Simulation summary

r²SCAN run on O3 Rh1 Sc1(100) (P2_1/c) finished: surface energy per unit area = 1.94 J m-2
r²SCAN run on Ba3Mn2IrO9 (R-3m) finished: cell volume per atom = 13.3 Å³/atom
r2SCAN+rVV10 run on Cu2 S3 Se1 Si1 Zn1 (P1) finished: magnetic moment = 0.00 Bohr magnetons per atom
r²SCAN run on CaSn(BO3)2 (R-3) finished: cell volume per atom = 11.0 Å³/atom; vs lab value: volume = 10.96 Å³/atom (diffraction)
r2SCAN+rVV10 run on Cs8 Cu16 Se32 V7 Zr1 (P1) finished: enthalpy of formation = -0.86 eV atom⁻¹
r2SCAN+rVV10 run on As1 Sb1 Se3 (Pnma), neutral antimony vacancy (VSb), Sb-rich limit finished: defect formation energy = 1.77 eV
r²SCAN run on Fe2 Li1 N3 Sr2(111) (C2/c) finished: surface energy per unit area = 0.79 J m-2
r2SCAN+rVV10 run on rucklidgeite (PbBi2Te4) (R-3m) finished: cell volume per atom = 34.6 Å³/atom
r²SCAN run on Ge2 Mn1 Se4 (R-3m) finished: enthalpy of formation = -0.41 eV atom⁻¹
r2SCAN+D4 run on C8 F12 Pt1 S4(10-2) (P2_1/c) finished: surface energy per unit area = 0.08 J m-2
r2SCAN+U, scaled to measurement run on Al1 Ca2 O6 Ta1 (P2_1/c), ion: Mn2+, site: Ca (remark: relaxed in a mixed state, so perhaps too high) finished: Eem(Mn²⁺) from r²SCAN+U = 2.597 eV
vdW-DF3-opt2 run on In1 Sb1 Se1 (Pnma) finished: cell volume per atom = 30.0 Å³/atom
r²SCAN run on Os1 Sc2 Zn1(110) (Fm-3m) finished: WF = 3.82 eV
r²SCAN run on HfTiRe (P4/nmm) finished: enthalpy of formation = -0.27 eV atom⁻¹
r²SCAN run on Al4 Ge1 S4 (F-43m) finished: shear modulus of elasticity = 17 GPa, modulus of elasticity = 43 GPa
r²SCAN run on SrYF5 (C2/c), (100) surface finished: surface energy per unit area = 0.60 J m-2